Simulation summary

When c-BP (110) (thickness t = 11.2 Å) is calculated with rev-vdW-DF2, the computed minimum direct band gap is 1.115 eV. When BP (F-43m) is measured, the smallest direct gap is 4.25 eV (film, photo- and electroreflectance).